| compound | space group | case | theory | remark | ω_max(Γ) [1/cm] | experimental value |
|---|---|---|---|---|---|---|
| hexagonal Cd3YSi2 | No. 191 | - | PET-OMat-S (machine-learned potential) | without LO-TO splitting | 263 | - |
| rhombohedral ordered Ge0.25Si0.75 | No. 160 | at 1.5 GPa | GGA-PBE | without LO-TO splitting | 491 | Ge0.25Si0.75 (diamond-type random alloy, Fd-3m): highest zone-centre phonon = 502 cm⁻¹ (film, 300 K, Raman scattering) |
| rhombohedral zinc silicon nitride | No. 166 | -1% biaxial strain in the (0001) plane | GGA-PBE | without LO-TO splitting | 719 | - |
| NiAs-type molybdenum mononitride | - | -0.5% uniaxial strain along [0001] | MACE-MPA-0 (machine-learned potential) | without LO-TO splitting | 375 | - |
| tetragonal iron disilicide | No. 123 | - | r²SCAN | without LO-TO splitting | 562 | - |
| gamma-TiAl | P4/mmm | +2.4% biaxial strain in the (100) plane, other dimensions held | MACE-MPA-0 (machine-learned potential) | without LO-TO splitting | 236 | - |
| rhombohedral ordered In0.5Al0.5P0.5As0.5 | No. 160 | - | PET-MAD-S 1.6+D3(BJ) (machine-learned potential) | without LO-TO splitting | 377 | - |
| tetragonal lutetium scandate | No. 140 | - | GGA-PBE | without LO-TO splitting | 816 | - |
| ScAsSe2Te | - | nanosheet | PET-OMat-S (machine-learned potential) | without LO-TO splitting | 274 | - |
| Ga2TeSe | - | sheet, +4.5% uniaxial strain along a shortest lattice vector | PET-OMat-S+D3(BJ) (machine-learned potential) | without LO-TO splitting | 281 | - |
| cubic InAgPdCo | No. 216 | at 4 GPa | GGA-PBEsol | without LO-TO splitting | 191 | - |
| Ga2AlAs3 | P3m1 | -1.6% biaxial strain in the (10-10) plane | PET-OMAD-S (machine-learned potential) | without LO-TO splitting | 368 | - |